DFT results

compound; symmetry; theory; volume [Å³ per atom]; expt.
tetragonal WSi₂; I4/mmm, no. 139; WC; 13.5; volume 13.48 Å³/atom (diffraction)